DFT results

EV93 predicts that BaAlCuS3 (Cmcm, #63) has a CBM effective mass of 0.39 mₑ.

rVV10 gives CBr3F (Pnma, #62) (at 6 GPa) (remark: doubtful) a CBM effective mass of 1.05 mₑ.

DFT (r2SCAN) gives wolframite InTaO4 (P2/c, #13) (+2% biaxial strain in the (010) plane, other dimensions held) a CBM effective mass of 1.04 mₑ.

DFT-PBEsol gives SrCaS2O8 (R-3, #148) (-1.6% uniaxial strain along [0001]) a CBM effective mass of 0.49 mₑ.

SOGGA predicts that Kr (P63/mmc, #194) has a CBM effective mass of 0.54 mₑ. Experiment gives Kr (solid, Fm-3m) an electron mass of 0.5 m_e (from Wannier series of methyl iodide impurity, impurity absorption spectra).

DFT-PBEsol gives PbHgSe2 (Pmc21) a CBM effective mass of 0.45 mₑ.

DFT-PBEsol predicts that Y2ScGaN4 (Fmmm, #69) has a CBM effective mass of 0.21 mₑ.

r2SCAN+D3(BJ) predicts that orthorhombic Bi2S3 has a CBM effective mass of 0.49 mₑ. In experiments on it, the electron mass is 0.76 m_e (polycrystal, 3.4e+19 carriers per cm³, 295 K).

hybrid DFT (HSE06) predicts that ScInSe3 (P2/m, #10) has a CBM effective mass of 0.32 mₑ.

SCAN+rVV10 gives NaBe4P3 (R-3m, #166) a CBM effective mass of 0.34 mₑ.

rVV10 predicts that C6H6IP (P21/m, #11) (at 2 GPa) has a CBM effective mass of 1.03 mₑ.

DFT-PBEsol gives B-Ta2O5 (C2/c) (+1% biaxial strain in the (100) plane) (remark: doubtful) a CBM effective mass of 1.69 mₑ.